Computed values

ZnS (zinc sulfide) (#186), under 7.5 GPa pressure / r²SCAN / lattice constant a: 3.709 Å / lattice constant c: 48.49 Å / density: 4.481 g/cm³ / mean distance to the nearest neighbour: 2.271 Å / shortest distance from Zn to its first shell of neighbours: 2.269 Å / longest distance from Zn to its first shell of neighbours: 2.277 Å [experiment: ZnS (16-layer polytype, P63mc) at ambient pressure: a = 3.82, c = 50.08 Å (diffraction); ZnS (wurtzite 2H, P63mc) at ambient pressure: density 4.084 g/cm³ (X-ray density)]
Mn-Ni compound Mn3Ni2 (#123) / GGA-PBEsol (remark: doubtful) / lattice constant a: 2.755 Å / lattice constant c: 15.28 Å / density: 8.082 g/cm³ / mean distance to the nearest neighbour: 2.470 Å
GdSH (#129), under 2 GPa pressure / GGA-PBEsol / lattice constant a: 3.751 Å / lattice constant c: 6.343 Å / density: 7.082 g/cm³ / mean distance to the nearest neighbour: 2.466 Å / shortest distance from S to its first shell of neighbours: 2.770 Å / longest distance from S to its first shell of neighbours: 2.855 Å
H-type La2Si2O7 (#2), uniaxial strain ε = +1.5% along [010] / r²SCAN / lattice constant a: 6.807 Å / lattice constant b: 6.977 Å / lattice constant c: 12.48 Å / density: 5.037 g/cm³ / mean distance to the nearest neighbour: 1.765 Å / shortest distance from Si to its first shell of neighbours: 1.600 Å [experiment: La2Si2O7 (P-1): a = 6.811, b = 6.866, c = 12.502 Å (single crystal, single-crystal diffraction, on the paper's own axes); unstrained La2Si2O7 (monoclinic, P21/c): density 4.85 g/cm³]
Ir-Ni-Cu-Al compound IrNi4CuAl4 (#8), (100) biaxial strain, ε = +1.5% / GGA-PBEsol / lattice constant a: 13.25 Å / lattice constant b: 3.934 Å / lattice constant c: 5.097 Å / density: 8.172 g/cm³ / mean distance to the nearest neighbour: 2.453 Å / shortest distance from Cu to its first shell of neighbours: 2.511 Å
HgAl2Po4 (#82), (001) biaxial strain, ε = +2% / HSE / lattice constant a: 6.512 Å / lattice constant c: 11.95 Å / density: 7.146 g/cm³ / mean distance to the nearest neighbour: 2.770 Å / shortest distance from Hg to its first shell of neighbours: 2.955 Å / longest distance from Hg to its first shell of neighbours: 2.955 Å
TaNb2Co8Al (R3m), -0.5% uniaxial strain along [0001] / GGA-PBEsol / lattice constant a: 4.672 Å / lattice constant c: 22.75 Å / density: 10.02 g/cm³ / mean distance to the nearest neighbour: 2.438 Å / shortest distance from Al to its first shell of neighbours: 2.684 Å / longest distance from Al to its first shell of neighbours: 2.832 Å
Ni-Ag compound NiAg (#51), ferromagnetic (010) planes stacked antiferromagnetically / GGA-PBEsol / lattice constant a: 4.358 Å / lattice constant b: 2.692 Å / lattice constant c: 4.605 Å / density: 10.24 g/cm³ / mean distance to the nearest neighbour: 2.595 Å
TaNb2Mo2W6 (Cm), -2% biaxial strain in the (100) plane / r²SCAN / lattice constant a: 16.54 Å / lattice constant b: 3.124 Å / lattice constant c: 7.020 Å / density: 15.72 g/cm³ / mean distance to the nearest neighbour: 2.705 Å / shortest distance from Mo to its first shell of neighbours: 2.692 Å
W-Ir-Pt-Ag compound W4Ir2PtAg (#25), (001) biaxial strain, ε = -0.5% / r²SCAN / lattice constant a: 2.749 Å / lattice constant b: 4.466 Å / lattice constant c: 9.886 Å / density: 19.46 g/cm³ / mean distance to the nearest neighbour: 2.745 Å / shortest distance from Ir to its first shell of neighbours: 2.744 Å
Mg3IrO6 (magnesium iridium oxide) (#148), (0001) biaxial strain, ε = -1% / r²SCAN / lattice constant a: 8.492 Å / lattice constant c: 10.24 Å / density: 5.625 g/cm³ / mean distance to the nearest neighbour: 1.952 Å / shortest distance from Mg to its first shell of neighbours: 1.998 Å / longest distance from Mg to its first shell of neighbours: 2.187 Å
NaRhSe2 (R-3m) / r²SCAN / lattice constant a: 3.779 Å / lattice constant c: 19.71 Å / density: 5.800 g/cm³ / mean distance to the nearest neighbour: 2.635 Å
HfNb2P (hafnium niobium phosphide) (#63), under 10 GPa pressure / r²SCAN / lattice constant a: 3.444 Å / lattice constant b: 9.715 Å / lattice constant c: 7.895 Å / density: 9.938 g/cm³ / mean distance to the nearest neighbour: 2.551 Å / shortest distance from Hf to its first shell of neighbours: 2.684 Å
Rb2GeBr2I2 (#139), (001) biaxial strain, ε = -1% / HSE / lattice constant a: 5.480 Å / lattice constant c: 18.58 Å / density: 3.911 g/cm³ / mean distance to the nearest neighbour: 3.099 Å / shortest distance from Ge to its first shell of neighbours: 2.740 Å / longest distance from Ge to its first shell of neighbours: 3.022 Å
Rb3TaTe4 (rubidium tantalum telluride) (#217) / HSE / lattice constant a: 8.918 Å / density: 4.437 g/cm³ / mean distance to the nearest neighbour: 3.000 Å
In4GeS3 (#139), under 0.5 GPa pressure / r²SCAN / lattice constant a: 5.609 Å / lattice constant c: 11.18 Å / density: 5.934 g/cm³ / mean distance to the nearest neighbour: 2.785 Å / shortest distance from S to its first shell of neighbours: 2.794 Å / longest distance from S to its first shell of neighbours: 2.821 Å
Bi2Ge3O9 (P63/m) / r²SCAN / lattice constant a: 6.993 Å / lattice constant c: 9.913 Å / density: 6.169 g/cm³ / mean distance to the nearest neighbour: 1.802 Å / shortest distance from Ge to its first shell of neighbours: 1.738 Å / longest distance from Ge to its first shell of neighbours: 1.780 Å [experiment: a = 7.006, c = 9.786 Å (diffraction)]
PdSBr (#12) / r²SCAN+rVV10 / lattice constant a: 12.91 Å / lattice constant b: 3.437 Å / lattice constant c: 7.118 Å / density: 5.292 g/cm³ / mean distance to the nearest neighbour: 2.295 Å / β of the conventional cell: 119.8 °
Hf-Ti-Ir-Zn compound HfTiIr4Zn2 (#123), 100% unlike-species pairs, P4/mmm ordering / r²SCAN / lattice constant a: 4.359 Å / lattice constant c: 6.210 Å / density: 15.85 g/cm³ / mean distance to the nearest neighbour: 2.661 Å
Nb4P5 (niobium phosphide) (#87) / r²SCAN / lattice constant a: 7.868 Å / lattice constant c: 4.983 Å / density: 5.668 g/cm³ / mean distance to the nearest neighbour: 2.495 Å / shortest distance from Nb to its first shell of neighbours: 2.490 Å / longest distance from Nb to its first shell of neighbours: 2.615 Å
SrS (strontium sulfide) (#221), under 1.5 GPa pressure / HSE / lattice constant a: 3.614 Å / density: 4.210 g/cm³ / mean distance to the nearest neighbour: 3.130 Å / shortest distance from Sr to its first shell of neighbours: 3.130 Å / longest distance from Sr to its first shell of neighbours: 3.130 Å / change in volume: -2.526 % [experiment: SrS (Fm-3m) at ambient pressure: density 3.643 g/cm³]
PdNb2Se6 (C2/m), -0.75% biaxial strain in the (100) plane / r²SCAN+D3(BJ) / lattice constant a: 13.42 Å / lattice constant b: 3.511 Å / lattice constant c: 8.549 Å / density: 6.533 g/cm³ / mean distance to the nearest neighbour: 2.544 Å / shortest distance from Nb to its first shell of neighbours: 2.575 Å
Pd-Ni compound PdNi6 (#12) / r²SCAN / lattice constant a: 8.298 Å / lattice constant b: 2.545 Å / lattice constant c: 7.495 Å / density: 9.660 g/cm³ / mean distance to the nearest neighbour: 2.451 Å / β of the conventional cell: 95.09 °
La2Cd2Ge (lanthanum cadmium germanide) (#63), uniaxial strain ε = -1.5% along [100] / r²SCAN / lattice constant a: 4.236 Å / lattice constant b: 28.62 Å / lattice constant c: 4.661 Å / density: 6.763 g/cm³ / mean distance to the nearest neighbour: 2.955 Å / shortest distance from Cd to its first shell of neighbours: 2.721 Å
Ga7P2Bi2Sb3 (#160), under 2 GPa pressure / r²SCAN / lattice constant a: 4.198 Å / lattice constant c: 72.22 Å / density: 6.025 g/cm³ / mean distance to the nearest neighbour: 2.517 Å / shortest distance from Sb to its first shell of neighbours: 2.590 Å / longest distance from Sb to its first shell of neighbours: 2.639 Å
Ga3Al3P4N2 (#156), (11-20) biaxial strain, ε = -3.6% / HSE / lattice constant a: 3.537 Å / lattice constant c: 17.35 Å / density: 3.788 g/cm³ / mean distance to the nearest neighbour: 2.100 Å / shortest distance from P to its first shell of neighbours: 2.233 Å / longest distance from P to its first shell of neighbours: 2.294 Å
Ba2UNiO6 (barium uranium nickel oxide) (#225) / GGA-PBEsol / lattice constant a: 8.251 Å / density: 7.892 g/cm³ / mean distance to the nearest neighbour: 2.225 Å [experiment: a = 8.336 Å (experimental value quoted from Galasso)]
Ag3BiSe4 (silver bismuth selenide) (#121) / r²SCAN / lattice constant a: 6.105 Å / lattice constant c: 12.14 Å / density: 6.230 g/cm³ / mean distance to the nearest neighbour: 2.625 Å
Ag-Cu-In compound AgCuIn (#187), under 9 GPa pressure / r²SCAN / lattice constant a: 4.499 Å / lattice constant c: 10.86 Å / density: 9.990 g/cm³ / mean distance to the nearest neighbour: 2.607 Å / shortest distance from In to its first shell of neighbours: 2.597 Å / longest distance from In to its first shell of neighbours: 2.984 Å
Sc3RuCoGa4 (P-6), -1.6% biaxial strain in the (0001) plane / r²SCAN / lattice constant a: 7.112 Å / lattice constant c: 3.312 Å / density: 6.566 g/cm³ / mean distance to the nearest neighbour: 2.597 Å / shortest distance from Sc to its first shell of neighbours: 2.630 Å / longest distance from Sc to its first shell of neighbours: 3.312 Å
alpha-CF4 (C2/c), at 1.5 GPa / HSE06+D3 / lattice constant a: 8.219 Å / lattice constant b: 4.092 Å / lattice constant c: 7.954 Å / density: 2.496 g/cm³ / mean distance to the nearest neighbour: 1.324 Å / shortest distance from F to its first shell of neighbours: 1.324 Å [experiment: CF4 (C2/c): a = 8.435, b = 4.32, c = 8.48 Å (diffraction, on the paper's own axes)]
Sr3Au6Zn3AlGa2 (#22), (010) biaxial strain, ε = -1% / r²SCAN / lattice constant a: 6.124 Å / lattice constant b: 11.49 Å / lattice constant c: 18.26 Å / density: 9.343 g/cm³ / mean distance to the nearest neighbour: 2.745 Å / shortest distance from Zn to its first shell of neighbours: 2.600 Å